Q: What does PBE+D3(BJ) give for a (110) slab of zinc-blende GaP (F-43m) (film 17.3 angstroms in thickness)?
A: The E_vac − E_CBM is 4.2 eV.
When it is measured, the electron affinity is 3.74 eV ((110) face, photoemission ionisation energy less the band gap).

Task: estimate the HSE06@PBE result for a freestanding sheet of monoclinic Sb₄Se₃Te₃ (Cm) (thickness 1 layer) (remark: doubtful).
Answer: E_vac − E_CBM 4.1 eV

Task: estimate the PBE0@PBE result for a freestanding sheet of monoclinic I₈MgPb₃ (P2/m) (thickness 1 layer).
Answer: E_vac − E_CBM 3.0 eV

Task: estimate the DFT (PBEsol) result for a (11-20) slab of trigonal MgO₂Zn (P3m1) (film 8.2 angstroms in thickness).
Answer: E_vac − E_CBM 3.6 eV

Task: estimate the DFT (PBEsol) result for a (10-10) slab of trigonal CdHg₃S₃Se₃Zn₂ (P31m) (film 18.5 angstroms in thickness).
Answer: E_vac − E_CBM 4.9 eV

Q: What does DFT (r2SCAN) give for a (10-11) slab of trigonal Al₂Si₂Sr (P-3m1) (film 6.5 angstroms in thickness)?
A: The E_vac − E_CBM is 3.4 eV.

Q: What does PBE+D3(BJ) give for a freestanding sheet of hexagonal SSeTi (P6₃mc) (thickness 1 layer)?
A: The E_vac − E_CBM is 5.7 eV.

Q: What does DFT (PBE) give for a (100) slab of beta-Ga₂O₃ (film 6.0 angstroms in thickness)?
A: The E_vac − E_CBM is 4.9 eV.
Measurements on it find an electron affinity of 4 eV (single crystal, (100) face, photoemission spectroscopy).

Q: What does HSE06@PBE give for a (001) slab of cubic FLi (Fm-3m) (film 4.0 angstroms in thickness)?
A: The E_vac − E_CBM is 0.8 eV.
In experiments on FLi (Fm-3m), the electron affinity is 1 eV (nanostructure, 15 nm nanocrystalline film on Si(001), not epitaxial, (e).

Q: What does DFT (PBEsol) give for the (001) surface of HfTiO4 (P-421m) (12.3 Å film)?
A: The E_vac − E_CBM is 2.7 eV.

Q: What does PBE+D2 give for a freestanding sheet of trigonal MoSeTe (P-3m1) (number of layers: 2)?
A: The E_vac − E_CBM is 3.5 eV.

Task: estimate the HSE06@PBE result for a freestanding sheet of rhombohedral AgBiClP (R3m) (thickness 1 layer) (remark: doubtful).
Answer: E_vac − E_CBM 3.5 eV

Task: estimate the HSE06@PBE result for a freestanding sheet of rhombohedral InTe (R3m) (number of layers: 3) (remark: doubtful).
Answer: E_vac − E_CBM 3.9 eV

Task: estimate the PBE0@PBE result for a freestanding sheet of monoclinic AsGe₂P (Cm) (thickness 1 layer).
Answer: E_vac − E_CBM 3.2 eV

Task: estimate the DFT (LDA) result for a (001) slab of rock-salt AgCl (Fm-3m) (film 16.6 angstroms in thickness).
Answer: E_vac − E_CBM 5.0 eV
In experiments on AgCl (Fm-3m), the electron affinity is 3 eV.

Q: What does DFT (PBEsol) give for a thin film exposing the (10-10) face of AlAs₃GaIn (around 7 Å in thickness, indices relative to the ordered structure's axes, outermost As exchanged for P)?
A: The E_vac − E_CBM is 4.2 eV.

Q: What does HSEsol give for a (11-20) film of LaCuO2 (about 8 Å thick, with Y for the outermost La)?
A: The E_vac − E_CBM is 1.8 eV.

Q: What does DFT (LDA) give for a thin film exposing the (010) face of F₂N₂SiZr (≈7-Å-thick layer, indices in the ordered crystal's lattice basis)?
A: The E_vac − E_CBM is 3.4 eV.

Task: estimate the r2SCAN+rVV10 result for a (10-10) film of AlAs (about 14 Å thick, with Sb for the outermost As).
Answer: E_vac − E_CBM 3.8 eV

Task: estimate the HSEsol result for the (11-20) surface of O3-type NaCrS2 (R-3m) (8.8 Å film).
Answer: E_vac − E_CBM 3.9 eV

Task: estimate the HSE06@PBE result for a sheet of InGaSeTe (remark: doubtful).
Answer: E_vac − E_CBM 4.0 eV

Task: estimate the DFT (LDA) result for a (010) slab of rhombohedral GeS₃Sn₄Te₂ (R3m) (film 8.3 angstroms in thickness).
Answer: E_vac − E_CBM 4.1 eV

Q: What does DFT (LDA) give for a sheet of PbSe?
A: The E_vac − E_CBM is 3.6 eV.

Q: What does DFT (PBEsol) give for Sn substituting for Sb (site 2 of 2) in a sheet of BiSb3O4Br4 (1 in 6) (remark: doubtful)?
A: The E_vac − E_CBM is 5.7 eV.